{"formula": "Zr₆PdZn", "sg": "Pm3̄", "xc": "r²SCAN", "energy of formation [eV/atom]": -0.20}
{"formula": "Heusler Rh₂CuSn", "sg": "Fm3̄m", "xc": "r²SCAN", "resistivity at 300 K of a square wire 8 nm wide in r2SCAN [μΩ cm]": 26.8}
{"formula": "Sc₅SiSe₄", "sg": "I4/m", "xc": "r²SCAN", "energy of formation [eV/atom]": -1.67}
{"formula": "BaThCd4", "sg": "P6/mmm", "xc": "r²SCAN", "plasma energy in r2SCAN [eV]": 2.95, "resistivity at 300 K of a square wire 8 nm wide in r2SCAN [μΩ cm]": 60.9, "phonon-limited resistivity at 77 K by Ziman's formula in r2SCAN [μΩ cm]": 12.96, "Drude lifetime of the electrons at 300 K [fs]": 9.67, "rise of the phonon-limited resistivity with temperature at 300 K in r2SCAN [% per K]": 0.341, "ratio of the highest to the lowest resistivity by direction in r2SCAN": 5.09}
{"formula": "CdZnSb2", "sg": "P212121", "xc": "an independent-particle absorption spectrum (r2SCAN, shifted to HSE06's gap)", "long-wave birefringence by independent particles": 0.259, "spread of the onset of absorption between polarisations [eV]": 0.30, "long-wave refractive index by independent particles": 4.49, "electronic permittivity by independent particles": 20.13, "calculated height of the onset of absorption above the band gap [eV]": 0.29}
{"formula": "chalcopyrite AgGaSe2", "sg": "I-42d", "case": "temperature: 900, bands: hse06, doping: 19", "xc": "Boltzmann transport at a constant relaxation time (r2SCAN's bands fitted to HSE06's, with spin-orbit coupling)", "Seebeck coefficient with 10¹⁹ holes per cm³ at 900 K from the bands alone [μV/K]": 484, "conductivity mass with 10¹⁹ holes per cm³ at 900 K [mₑ]": 1.00, "complexity factor with 10¹⁹ holes per cm³ at 900 K": 1.7, "peak power factor with holes at 900 K for 10 fs [μW/(cm K²)]": 41.8, "peak power factor with holes at 900 K for 10 fs along the best axis [μW/(cm K²)]": 42.8, "ratio of the best axis's peak power factor with holes at 900 K to the worst axis's at that doping": 1.1}
{"formula": "Co₃S₈", "sg": "R3̄", "xc": "r²SCAN", "largest atomic moment [μB]": 0.46, "magnetisation [T]": 0.07, "size of the spin polarisation at Fermi level [%]": 100, "lead of parallel spins over the best other order [meV per magnetic atom]": 11}
{"formula": "scheelite-type BaWO₄", "xc": "derived from AMSET without the carriers' screening of phonons (r2SCAN's bands fitted to HSE06's, with spin-orbit coupling), and from the phonons' Boltzmann equation (r2SCAN+U)", "peak figure of merit with electrons at 900 K for the lattice scaled from 300 K": 0.152}
{"formula": "Au₄Cd₁₀As (011̄2) surface", "sg": "R3̄m", "xc": "r²SCAN", "surface energy [J/m2]": 0.61}
{"formula": "shandite-type Pd₃Tl₂S₂", "xc": "r2SCAN+rVV10", "calculated band gap [eV]": 0.00}
{"formula": "Bi₂₄Ta₂O₄₁", "sg": "P222", "xc": "r²SCAN", "volume [Å³/atom]": 16.5}
{"formula": "Ca3(BO3)P", "sg": "P63/mmc", "xc": "Boltzmann equation in the hybrid HSE06", "share of the lattice thermal conductivity that is tunnelling between modes in HSE06 at 300 K [%]": 11.44, "ratio of the best direction's lattice thermal conductivity to the worst's at 300 K by the Boltzmann equation in HSE06": 1.16, "lattice thermal conductivity in its worst direction at 300 K by the Boltzmann equation in HSE06 [W/(m K)]": 2.89, "mean width of the phonons, as a share of their frequency, in HSE06 at 300 K [%]": 2.7, "mean lattice thermal conductivity at 300 K by the Boltzmann equation in HSE06 [W/(m K)]": 3.05}
{"formula": "La₂YO₃", "sg": "P3̄m1", "xc": "r²SCAN", "resistivity at 300 K of a square wire 8 nm wide in r2SCAN, with any correction for spin-orbit coupling [μΩ cm]": 62.7, "Drude lifetime of the electrons at 300 K in r2SCAN, with any correction for spin-orbit coupling [fs]": 4.5, "phonon-limited resistivity at 77 K by Ziman's formula in r2SCAN, with any correction for spin-orbit coupling [μΩ cm]": 7.52, "plasma energy in r2SCAN, with any correction for spin-orbit coupling [eV]": 4.69, "rise of the phonon-limited resistivity with temperature at 300 K in r2SCAN, with any correction for spin-orbit coupling [% per K]": 0.374, "ratio of the highest to the lowest resistivity by direction": 1.03}
{"formula": "ErFe₄B", "sg": "P6/mmm", "xc": "r²SCAN", "remark": "4f moments left out", "net moment [μB/atom]": 1.40, "measured": "saturation moment per atom 0.347 μB (CeCo4B type, 4.2 K)"}
{"formula": "Ti₃WC₄", "sg": "I4/mmm", "xc": "r²SCAN", "density [g/cm³]": 7.71, "energy above competing phases [meV/atom]": 15, "cohesive energy [eV/atom]": 7.35, "states at Fermi level [per eV per atom]": 0.27}
{"formula": "In4SbSe3", "sg": "I4/mmm", "case": "(112) surface", "xc": "r2SCAN+rVV10", "work function [eV]": 4.18}
{"formula": "Sb2TeSe2", "sg": "C2/m", "xc": "r2SCAN+rVV10", "energy of formation [eV/atom]": -0.23}
{"formula": "Ca2Zn2Si3", "sg": "Cmcm", "xc": "r²SCAN", "volume [Å³/atom]": 19.1}
{"formula": "Mg3TeSe2", "sg": "Cmc21", "xc": "DD-r2SCANH with spin-orbit coupling", "calculated band gap [eV]": 4.10}
{"formula": "V₃(P₂O₇)₂", "sg": "P2₁/c", "xc": "r2SCAN+U", "calculated band gap [eV]": 0.00}
{"formula": "Nb₃BeC", "sg": "Cmcm", "xc": "r²SCAN", "resistivity at 300 K of a square wire 8 nm wide in r2SCAN, with any correction for spin-orbit coupling [μΩ cm]": 21.5, "Drude lifetime of the electrons at 300 K in r2SCAN, with any correction for spin-orbit coupling [fs]": 11.5, "phonon-limited resistivity at 77 K by Ziman's formula in r2SCAN, with any correction for spin-orbit coupling [μΩ cm]": 3.36, "plasma energy in r2SCAN, with any correction for spin-orbit coupling [eV]": 3.87, "rise of the phonon-limited resistivity with temperature at 300 K in r2SCAN, with any correction for spin-orbit coupling [% per K]": 0.402, "ratio of the highest to the lowest resistivity by direction in r2SCAN, with any correction for spin-orbit coupling": 3.25}
{"formula": "ZrRhSb", "sg": "F4̄3m", "xc": "HSE06", "calculated least direct gap [eV]": 2.53, "density [g/cm³]": 8.53, "energy above competing phases [meV/atom]": -336}
{"formula": "Cs2Ag2F5", "sg": "Imma", "xc": "r2SCAN+rVV10", "density [g/cm³]": 5.61, "energy above competing phases [meV/atom]": 43, "cohesive energy [eV/atom]": 3.44, "states at Fermi level [per eV per atom]": 0.31}
{"formula": "Rb3InSb2", "sg": "Ibam", "xc": "r²SCAN", "density [g/cm³]": 3.87, "energy above competing phases [meV/atom]": -15, "cohesive energy [eV/atom]": 2.20}
{"formula": "HfTiN (021) surface", "sg": "Cmmm", "xc": "r²SCAN", "work function [eV]": 4.08}
{"formula": "CaCu₂O₄", "sg": "I4₁/a", "xc": "AMSET without the carriers' screening of phonons (r2SCAN's bands fitted to HSE06's, with spin-orbit coupling)", "mobility of electrons at 600 K by AMSET [cm²/(V s)]": 7, "peak power factor with electrons at 600 K by AMSET [μW/(cm K²)]": 8.6, "Seebeck coefficient with 10¹⁹ electrons per cm³ at 600 K by AMSET [μV/K]": -460, "peak figure of merit with electrons at 600 K for an assumed lattice": 0.41, "mobility of electrons at 600 K by AMSET along the second-best axis [cm²/(V s)]": 8, "rate at which polar phonons scatter electrons in the pure crystal at 600 K [per ps]": 106.9}
{"formula": "B2 LiMg", "xc": "r²SCAN", "density [g/cm³]": 1.29, "energy above competing phases [meV/atom]": -3, "cohesive energy [eV/atom]": 1.70, "states at Fermi level [per eV per atom]": 0.39}
{"formula": "LuInO3", "sg": "P63cm", "xc": "HSE06", "lattice thermal conductivity in its best direction at 300 K by the Boltzmann equation in HSE06 [W/(m K)]": 9.62}
{"formula": "La₂Ni₃Ge", "sg": "P6̄m2", "xc": "r²SCAN", "calculated band gap [eV]": 0.00}
{"formula": "PbAu₃O₆", "sg": "R3̄", "xc": "r²SCAN", "volume [Å³/atom]": 14.0}
{"formula": "Cd2Sn2Sb3P", "sg": "C2", "xc": "HSE06", "calculated least direct gap [eV]": 0.35, "calculated band gap with spin-orbit coupling [eV]": 0.21}
{"formula": "Ba₂ZnTeO₆", "sg": "Fm3̄m", "xc": "HSEsol", "calculated band gap [eV]": 2.93, "measured": "Ba2ZnTeO6 (12-layer polytype, R-3m): band gap 3.52 eV (powder, UV-visible absorption)"}